DFT results

Calculations on a substitutional antimony impurity at the silicon site (next to 1 Mo, 5 Si and 4 W) in TaW$_{2}$Mo$_{2}$Si$_{10}$ [I4/mmm] (doped with 10% antimony) with DFT-r2SCAN yield a N(E) within ~0.4 eV of E$_{F}$ of 0.235 states/eV per atom.
Calculations on Mg2Mo3O8 [P63mc] with DFT-HSE06 (remark: doubtful: this method may have relaxed the cell to another structure than the given one) yield a calculated largest gap near E$_{F}$ of 1.929 eV and a calculated energy of the lowest unoccupied state relative to the highest occupied state of 1.929 eV.
With DFT (LDA), we obtain for the (11-20) surface of SrMg2As2 [P-3m1] (4.4 Å film) a calculated band gap E$_{g}$ of 1.3 eV.
With DFT-HSE06, we obtain for the (001) surface of CuCo$_{2}$As$_{2}$O$_{8}$ [P$\bar{1}$] (6.2 Å thin film) a net magnetic moment μ of 0.5 μ_B/atom.
With PET-OMat-S+D3(BJ) (machine-learned potential), we obtain for Zn8AgSe9 [R3m] (far pair) a binding energy E$_{b}$ of the defect pair (negative for attraction) of 0.532 eV.
With r²SCAN+rVV10, we obtain for P substituting for S (2-fold site) in PtGeS2Se [C2/m] (8.33% P) a total magnetic moment per cell of 1 μB and a maximum spin magnetic moment on a single atom of 0.445 μB.
Calculations on a neutral Cl vacancy in Cs2PtCl4 [P4/mmm] (28-atom cell) with DFT-r2SCAN yield a mean outward NN displacement Δr around the defect of 0.068 Å and a maximum host-atom displacement Δr$_{max}$ of 0.225 Å.
Calculations on CuHgSI [Pna2$_{1}$] with DFT-r2SCAN yield an a-axis length of 7.133 Å, a lattice constant b of 8.476 Å, a unit-cell edge length c of 7.019 Å, a theoretical density of 6.622 g/cc, a mean NN distance of 2.393 Å and a shortest nearest-neighbor distance of 2.259 Å. In experiments on CuHgSI (Pna21), a = 7.183, b = 8.343, c = 6.989 Å (diffraction, on the paper's own axes). In experiments on CuHgSI (orthorhombic, low-temperature), the density is 6.71 g/cm³.